DFT results

Calculations on zinc-blende GaAs (F-43m) (at 4 GPa) with PBE+D3(BJ) yield a volume per atom of 22.0 Å³ per atom. Experiment gives GaAs (F-43m) at ambient pressure a volume of 22.59 Å³/atom (diffraction).
Calculations on trigonal InAl5N6 (P31m, no. 157) (+3% biaxial strain in the (0001) plane) with PET-OMAD-S (machine-learned potential) yield a volume per atom of 11.6 Å³ per atom.
With PET-OMat-S (machine-learned potential), we obtain for hexagonal Co6MoW (P-6m2, no. 187) (at 5 GPa) a volume per atom of 11.3 Å³ per atom.
With PET-OMat-S (machine-learned potential), we obtain for cubic TiCa2SiO6 (Fm-3m, no. 225) (+3% biaxial strain in the (001) plane) a volume per atom of 10.9 Å³ per atom. In the lab, unstrained TiCa2SiO6 (Fm-3m) shows a volume of 10.17 Å³/atom (diffraction).